DFT results

orthorhombic Al₂In₄As₃Sb₃ [Amm2, No. 38], under 3 GPa pressure by DFT (PBEsol) -> N(E) within ~0.4 eV of EF 0.308 states/eV per atom
trigonal AlW₂Ti₂C₃ [P3m1, No. 156], -1% uniaxial strain parallel to [0001] by revPBE -> N(E) within ~0.4 eV of EF 0.288 states/eV per atom
trigonal Al₃Ga₃N₅P [P3m1, No. 156] by DFT-LDA -> N(E) within ~0.4 eV of EF 0.048 states/eV per atom
trigonal Sn₃WSe₃Te₅ [P3m1, No. 156] by rev-vdW-DF2 -> N(E) within ~0.4 eV of EF 0.531 states/eV per atom
In2PI [P3m1], at 4.5 GPa by DFT-LDA -> N(E) within ~0.4 eV of EF 0.244 states/eV per atom
W2F5 [Imma] by r2SCAN meta-GGA (remark: doubtful: a missing or small moment may come from starting with too little spin, or none) -> N(E) within ~0.4 eV of EF 0.835 states/eV per atom
monoclinic Mo₃TaS₅Se₃ [Pm, No. 6], -1.5% uniaxial strain parallel to [001] by GFN1-xTB (tight binding) -> N(E) within ~0.4 eV of EF 0.287 states/eV per atom, total energy per atom referenced to zero strain 1.279 meV atom⁻¹, uniaxial stress (+ tensile, − compressive) -1.549 GPa
trigonal Sn₆Cu₂Pd₃Co [P3̄m1, No. 164] by DFT-LDA -> N(E) within ~0.4 eV of EF 0.480 states/eV per atom
trigonal Mo₄ZrRuN₆ [P3m1, No. 156], uniaxial [11̄00] strain of +2%, laterally clamped by PBE+rVV10L -> N(E) within ~0.4 eV of EF 0.559 states/eV per atom
CuAu-type PtNi, in the ferromagnetic phase by r2SCAN meta-GGA -> N(E) within ~0.4 eV of EF 1.028 states/eV per atom, spin polarization near EF -57.17 %, largest local magnetic moment (spin contribution) 0.877 Bohr magnetons [measured: Ni0.5Pt0.5 (alloy, Fm-3m): ordered moment 0.28 μB (for Ni, magnetic diffuse neutron scattering)]
trigonal Cr₅Te₈ [P3̄m1, No. 164] by DFT (PBE) -> N(E) within ~0.4 eV of EF 0.435 states/eV per atom, spin polarization near EF 66.01 %, largest local magnetic moment (spin contribution) 3.100 Bohr magnetons
orthorhombic WNb₂Cr₃N₆ [Cmmm, No. 65] by DFT (PBE) -> N(E) within ~0.4 eV of EF 0.510 states/eV per atom, spin polarization near EF -0.33 %, largest local magnetic moment (spin contribution) 2.405 Bohr magnetons
monoclinic Pd₃Pt₄CoSi₈ [Pm, No. 6] by DFT (PBEsol) -> N(E) within ~0.4 eV of EF 0.251 states/eV per atom
stannite-type CoCu₂SiS₄, ε_biax = +1.6% in the (001) plane by optB88-vdW -> N(E) within ~0.4 eV of EF 0.385 states/eV per atom, largest local magnetic moment (spin contribution) 2.105 Bohr magnetons
La2C3 [I-43d], -1% uniaxial strain along [111] by DFT (PBEsol) (remark: doubtful: the cells may differ in a second way, such as a distortion that only some of them made, so their differences needn't come from the stated change) -> N(E) within ~0.4 eV of EF 0.486 states/eV per atom
monoclinic CrMo₂W₃N₆ [C2/m, No. 12] by r2SCAN+rVV10 -> N(E) within ~0.4 eV of EF 0.369 states/eV per atom, spin polarization near EF 7.96 %, largest local magnetic moment (spin contribution) 2.508 Bohr magnetons
TaV2C3 [P-6m2], on the lattice of TaNb2C3 by DFT (PBE) -> N(E) within ~0.4 eV of EF 0.657 states/eV per atom
tetragonal Te₂MoO₉ [P4/mmm, No. 123] by PBEsol+U -> N(E) within ~0.4 eV of EF 0.174 states/eV per atom
monoclinic Hf₈C₃N₃ [C2/m, No. 12], ε_biax = +1% in the (001) plane by r2SCAN meta-GGA -> N(E) within ~0.4 eV of EF 0.417 states/eV per atom, total energy per atom referenced to zero strain 3.092 meV atom⁻¹, average of the two in-plane principal stresses (tension taken as positive) 3.900 GPa
trigonal PtSSe [P3m1, No. 156] by PBE+D3(BJ) -> N(E) within ~0.4 eV of EF 0.219 states/eV per atom
tetragonal PdCoMn [I4mm, No. 107] by DFT-LDA -> N(E) within ~0.4 eV of EF 1.224 states/eV per atom, largest local magnetic moment (spin contribution) 2.650 Bohr magnetons
Ag2ZnIn2S5 [P3m1], +3% biaxial strain in the (0001) plane by PBE+D3(BJ) -> N(E) within ~0.4 eV of EF 0.338 states/eV per atom, total energy per atom referenced to zero strain 9.766 meV atom⁻¹, average of the two in-plane principal stresses (tension taken as positive) 2.033 GPa
Hf3ScTi4Si8 [Pm] by DFT (PBEsol) (remark: doubtful: the average over energy may be far from the value at the Fermi level itself, and can even change the other way) -> N(E) within ~0.4 eV of EF 0.397 states/eV per atom
cubic NiCo [Fd3̄m, No. 227] by DFT (PBEsol) -> N(E) within ~0.4 eV of EF 1.199 states/eV per atom, spin polarization near EF -63.95 %, largest local magnetic moment (spin contribution) 1.598 Bohr magnetons, energy relative to the R3̄m ordering -0.282 meV atom⁻¹ [measured: NiCo (alloy, Fm-3m): ordered moment 1.8 μB (for Co, neutron diffuse scattering)]